Calculated properties

crystal; symmetry; case; measured; method; result
AgTe3I; Pmna, #53; -; volume 33.55 Å³/atom (diffraction); r2SCAN+rVV10; mean atomic volume 34.1 Å³/atom
Sr2MgH6; P-3m1, #164; -; -; HSE; calculated smallest direct band-gap energy Eg,dir 4.14 eV
LiSrCa3C6N3; R3m; -; -; r²SCAN; magnetic moment per atom 0.00 μB per atom
NaV2F6; P4_2/mnm, #136; -; -; r2SCAN+U; magnetic moment per atom 0.56 μB per atom
Ba2Ce2O5; Pbam, #55; -; -; r2SCAN+U; enthalpy of formation -3.33 eV/atom
WSi2N4; P-6m2, #187; -; -; r²SCAN; enthalpy of formation -1.10 eV/atom
Zr2NbRu; P4/mmm, #123; -; -; r²SCAN; magnetic moment per atom 0.00 μB per atom
BaZr(BO3)2; R-3, #148; -; -; r2SCAN+rVV10; "G-modulus 42 GPa; Young's modulus of elasticity 112 GPa"
full-Heusler Ru2TiGe; -; -; -; r²SCAN; "ρ 9.73 g/cm3; E_compound − E_competing phases -208 meV atom⁻¹; cohesive energy 6.05 eV/atom"
CdCrF5; C2/c, #15; -; -; r2SCAN+U; "maximum local magnetic moment 2.38 μ_B; magnetization 0.00 T; magnetic energy difference ΔE = E_other − EFM (lowest-energy other order) -2 meV per magnetic atom"
KB2H7; C2, #5; -; -; r²SCAN; enthalpy of formation -0.28 eV/atom
BeCoF6; R-3, #148; -; -; r2SCAN+U; "ρ 4.05 g/cm3; E_compound − E_competing phases 122 meV atom⁻¹"
XeF4; P2_1/c, #14; -; -; r2SCAN+D4; lattice energy UL 61.0 kJ/mol
Cu3MoO6; P1, #1; -; -; HSE; calculated energy band gap 2.82 eV
TlLuF4; I4/mcm, #140; -; -; r²SCAN; enthalpy of formation -3.52 eV/atom
LaTa2O6; Pmma, #51; -; -; r²SCAN; mean atomic volume 13.9 Å³/atom
Ho3Mg3Pd3H; Amm2; -; -; r²SCAN; "ρ 7.69 g/cm3; density of states at the Fermi level 0.63 per eV per atom"
CaMnF5; C2/c, #15; -; -; r2SCAN+U; magnetic moment per atom 0.00 μB per atom
K3Eu2TaO6; C2/m, #12; -; -; GGA-PBE; magnetic moment per atom 1.17 μB per atom
CrNi3B4; Pmc2_1, #26; -; -; r²SCAN; mean atomic volume 8.0 Å³/atom
YCrO3; Pnma; -; -; r²SCAN; mean atomic volume 10.9 Å³/atom
MnReI6; P-31m, #162; -; -; r2SCAN+U+rVV10; mean atomic volume 36.5 Å³/atom
Pd2Be6B; Fm-3m; -; -; r²SCAN; "ρ 5.39 g/cm3; E_compound − E_competing phases 269 meV atom⁻¹; cohesive energy 4.20 eV/atom; density of states at the Fermi level 0.18 per eV per atom"
YAlO3; Pnma; -; -; GGA-PBE; magnetic moment per atom 0.00 μB per atom
MgCrO4; Cmcm, #63; -; -; r2SCAN+U; ρ 3.22 g/cm3
BaSi6ON8; Pnnm, #58; -; -; r²SCAN; "ρ 3.77 g/cm3; cohesive energy 5.98 eV/atom"
LuRuO4; P21/c; -; -; r²SCAN; enthalpy of formation -2.21 eV/atom
CrTiN2; R-3m, #166; -; -; GGA-PBE; magnetic moment per atom 0.51 μB per atom
LaLu2Y2S5; I4/mmm, #139; -; -; r²SCAN; G-modulus 45 GPa
MnFe5Al4; P4/m; -; -; GGA-PBEsol; "ρ 6.55 g/cm3; density of states at the Fermi level 1.11 per eV per atom"
CaLaNiN2; Cmcm, #63; spin-unpolarized; -; r²SCAN; enthalpy of formation -0.94 eV/atom
Chevrel-phase Mo3Te4; -; -; -; r²SCAN; enthalpy of formation -0.30 eV/atom